First-principles data

Formula  Symmetry  Theory  Computed bandgap [eV]  experimental value
KVO3  P4mm  r2SCAN+rVV10  0.17  KVO3 (Pbcm): band gap 3.1 eV (powder, 295 K, diffuse reflectance)
BaSrCdSb2  Cmc21  HSE06  1.02  -